## GaTaO4 (gallium orthotantalate) (Cmmm)
RS-DDH results
theoretical energy band gap: 4.04 eV
expt.: GaTaO4 (P2/c): band gap 4.61 eV (powder, diffuse reflectance)

## MgTa2Sn (P4/mmm), in the MgZr2Sn lattice
HSE12s results
density of electronic states g(E) within roughly 0.2 eV on either side of the Fermi level: 0.453 states/eV per atom
⟨v_F⟩: 4.619 10⁵ m/s

## In2O3 (indium sesquioxide) (Pbcn)
r2SCAN+D4 results
frequency of the lowest Γ-point optical mode (negative values denote imaginary frequencies): 96.05 cm^-1
mean electronic dielectric constant ε_∞: 4.648
direction-averaged n(0): 2.156
expt.: In2O3 (Ia-3): electronic permittivity 3.95; In2O3 (cubic, Ia-3): refractive index 2.093 (at 589 nm)

## L21 CrCo2In
DFT-PBEsol results
density of electronic states g(E) within roughly 0.2 eV on either side of the Fermi level: 1.133 states/eV per atom
⟨v_F⟩: 1.356 10⁵ m/s
near-E_F spin polarization: 82.96 %
largest local spin magnetic moment μ_spin: 1.735 Bohr magnetons

## LiFeBr4 (I-4), in the LiFeCl4 lattice
DFT (r2SCAN) results
remark: without LO-TO splitting
maximum zone-center phonon frequency (no LO-TO splitting): 354 cm^-1

## In2Al4P5As (P3m1)
DFT (r2SCAN) results
formation energy per atom: -0.58 eV/atom

## Hf2MoPt (Fm-3m)
DFT (r2SCAN) results
lattice constant a: 6.579 angstrom
density: 15.11 g/cm³
average nearest-neighbor distance: 2.849 angstrom

## Pb2CdI6 (P-31m), -1.5% equibiaxial strain in (0001)
r2SCAN+D3(BJ) results
V/N: 40.4 A^3/atom

## Y3Au2Ga (P4/mmm), [100] axis strained uniaxially by +1.5%
rMS-RPBEl results
density of electronic states g(E) within roughly 0.2 eV on either side of the Fermi level: 0.548 states/eV per atom
total energy per atom referenced to zero strain: 1.167 meV per atom
axial stress under uniaxial loading (tensile positive): 1.035 GPa

## Cd4BrCl7 (Pm)
r2SCAN+D4 results
electron effective mass: 0.37 m_e

## α-vanadia, +3% equibiaxial strain in (100)
DFT (r2SCAN) results
remark: without LO-TO splitting
maximum zone-center phonon frequency (no LO-TO splitting): 1059 cm^-1
expt.: unstrained V2O5 (layered V2O5 (PDF 41-1426), Pmmn): highest zone-centre phonon 996 cm⁻¹ (powder, operando Raman spectroscopy)

## SrPtSi3 (I4mm)
DFT (r2SCAN) results
formation energy per atom: -0.69 eV/atom

## ScAl5N6 (P-4m2), -0.8% equibiaxial strain in (110)
PET-MAD-S 1.6 (machine-learned potential) results
V/N: 11.0 A^3/atom

## alpha-quartz SiO2 (P3221), +1% uniaxial strain along [0001]
DFT (r2SCAN) results
theoretical direct gap E_g,dir: 6.856 eV
expt.: unstrained SiO2 (P42/mnm): optical gap 8.75 eV (single crystal, 290 K, optical absorption threshold)

## NbAl (Fd-3m)
DFT (r2SCAN) results
remark: without LO-TO splitting
maximum zone-center phonon frequency (no LO-TO splitting): 311 cm^-1

## Hg3Zn2Te5 (I-4m2)
PET-OMat-S (machine-learned potential) results
frequency of the lowest Γ-point optical mode (negative values denote imaginary frequencies): 21.10 cm^-1